DFT results

K2MnTeO6 (P-6m2) | r2SCAN+U | formation enthalpy -1.66 eV per atom
orthorhombic Cs₂PbSn intermetallic (Pmmn) | r2SCAN meta-GGA | density 4.88 g/cm^3 | energy above the lowest-energy combination of other phases 17 meV per atom | cohesive energy of the solid 2.26 eV per atom
rhombohedral ZrIn intermetallic (R3̄m), no spin | r2SCAN meta-GGA | formation enthalpy -0.34 eV per atom
Tl2CdSnTe4 (I-42m) | HSE06 hybrid DFT | computed band-gap energy 0.99 eV
orthorhombic barium palladium oxide Ba₂PdO₃ (Immm) | r2SCAN+rVV10 | density 6.88 g/cm^3 | energy above the lowest-energy combination of other phases -67 meV per atom | cohesive energy of the solid 5.16 eV per atom
cubic potassium sodium fluoride KNaF₂ (Fd3̄m) | DFT (PBEsol) | formation enthalpy -2.68 eV per atom
monoclinic Ni(CN)₂ (C2/m) | r2SCAN meta-GGA | cell volume per atom 15.2 Å³ per atom
V2O3(OH) (Pm) | r2SCAN meta-GGA | net magnetic moment μ 0.43 μB per atom
tetragonal La₃Ce₄Th₄ intermetallic (I4/mmm) | r2SCAN meta-GGA | formation enthalpy 0.05 eV per atom
cubic CsK₂Bi intermetallic (Fm3̄m) | HSEsol | formation enthalpy -0.45 eV per atom
monoclinic Cs₄EuSi₂Te₆ (C2) | DFT (PBE) | maximum atomic magnetic moment μ_max 6.89 Bohr magnetons | saturation magnetization 0.14 T | energy advantage of parallel spin alignment over the best alternative arrangement 0.0 meV per magnetic atom
rhombohedral thallium tantalum sulfide TlTaS₃ (R3̄) | r2SCAN+rVV10 | computed band-gap energy 1.07 eV; vs experiment: TlTaS3 (Pnma): optical gap = 0.78 eV (at an unstated temperature)